DFT results

Task: estimate the HISS result for Na3B3C20 (Pm-3n).
Answer: computed band gap by HISS 4.83 eV and computed excess of the least direct gap over the band gap by HISS 0.03 eV

Task: estimate the r2SCAN+rVV10 result for Al5As3S3 (P3m1).
Answer: density 3.20 g/cm³, energy above competing phases 132 meV/atom, cohesive energy 4.15 eV/atom and states at Fermi level 0.10 per eV per atom

Q: What does r2SCAN give for the Fe3GaB4 (1 1 1) surface (Pmmm)?
A: The surface energy is 1.36 J/m².

Task: estimate the HSE06 result for VO2F·H2O (P1).
Answer: computed least direct gap 3.99 eV

Q: What does r2SCAN give for LiCuAl (P-3m1)?
A: The shear modulus is 41 GPa and the Young's modulus is 105 GPa.

Q: What does r2SCAN give for Cu2ZnGeSe2S2 (Pmn2_1)?
A: The density is 5.03 g/cm³, the energy above competing phases is 7 meV/atom and the cohesive energy is 3.50 eV/atom.

Task: estimate the r2SCAN+rVV10 result for Cd4Te3Se (Pmm2).
Answer: formation energy -0.56 eV per atom

Q: What does r2SCAN give for LiAg4F5 (I4)?
A: The magnetic moment is 0.00 μB per atom.

Task: estimate the r2SCAN result for Be2PoTe (P-4m2).
Answer: formation energy -0.29 eV per atom

Q: What does r2SCAN give for Sc2Th5S8 (Immm)?
A: The magnetic moment is 0.00 μB per atom.

Q: What does HSE06 give for Mg15V2O18 (P-31m)?
A: The formation energy is -2.78 eV per atom.

Task: estimate the r2SCAN result for Li8Ti12B32Br (R-3m).
Answer: bulk modulus 97 GPa

Task: estimate the r2SCAN+rVV10 result for PbBi2(TeO6)(SeO4)2 (P-31c).
Answer: magnetic moment 0.00 μB per atom

Task: estimate the r2SCAN+rVV10 result for PdZr5Mo12O48 (P-3).
Answer: density 4.18 g/cm³, energy above competing phases 48 meV/atom and cohesive energy 6.05 eV/atom

Q: What does r2SCAN give for La6Ti4TcSb6SiO36 (P3) (remark: the magnetic order is undecided)?
A: The magnetic moment is 0.06 μB per atom.

Q: What does r2SCAN give for Nb3Ga2 (P4/mbm)?
A: The bulk modulus is 179 GPa.

Q: What does HSE06 give for CaPa2HfO8 (P-42m)?
A: The computed band gap is 4.63 eV.

Task: estimate the r2SCANh result for W(AsO3)(AsO4) (C2).
Answer: volume 14.6 Å³ per atom

Task: estimate the r2SCAN result for AgTeO3 (R-3).
Answer: computed band gap 0.73 eV

Q: What does the study of a defect (r2SCAN, against HSE06's band edges, with one trapped carrier's self-interaction removed) give for an interstitial H atom in KTaSi2O7 (P4bm)?
A: The defect's formation energy in mid-gap, under the growth that favours it is 0.13 eV.

Task: estimate the r2SCAN result for Bi2TiO5 (Cmc2_1).
Answer: volume 15.5 Å³ per atom

Q: What does r2SCAN give for CoGeAs (P2_1/c) (remark: the magnetic order is undecided)?
A: The largest atomic moment is 0.48 μB, the magnetisation is 0.00 T, the size of the spin polarisation at Fermi level is 0.00 % and the lead of parallel spins over the best other order is 0.0 meV per magnetic atom.

Q: What does r2SCAN+rVV10 give for the (001) surface of Sr2CdS3 (Pnma)?
A: The surface energy is 0.58 J/m².

Task: estimate the r2SCAN result for Ca4PdO6 (R-3c).
Answer: magnetic moment 0.00 μB per atom

Q: What does r2SCAN give for orthorhombic-I ZrO2 (Pbca)?
A: The volume is 11.8 Å³ per atom.
Experimentally, ZrO2 (P21/c) has a volume of 11.73 Å³/atom (298 K, diffraction).

Task: estimate the r2SCAN+rVV10 result for W18TcS35 (P3m1).
Answer: density 7.77 g/cm³, energy above competing phases 55 meV/atom and cohesive energy 5.75 eV/atom

Task: estimate the r2SCAN+rVV10 result for Zr3Tl2B4 (P-3m1).
Answer: formation energy -0.69 eV per atom

Task: estimate the HSE06 result for MgPa2O6 (P-31m).
Answer: computed least direct gap 4.97 eV and computed band gap with spin-orbit coupling 4.58 eV

Task: estimate the r2SCAN result for InAlCl4 (P21/c).
Answer: depth of the self-trapped hole's level 2.92 eV and hole self-trapping energy 1.30 eV

Task: estimate the r2SCAN result for La8ScTi3Ru4O24 (P-1).
Answer: bulk modulus 187 GPa

Q: What does r2SCAN give for the LaB2C (2 1 0) surface (Pmma)?
A: The surface energy is 0.73 J/m².

Q: What does r2SCAN give for Ba3InAs3 (Pnma)?
A: The shear modulus is 19 GPa and the Young's modulus is 48 GPa.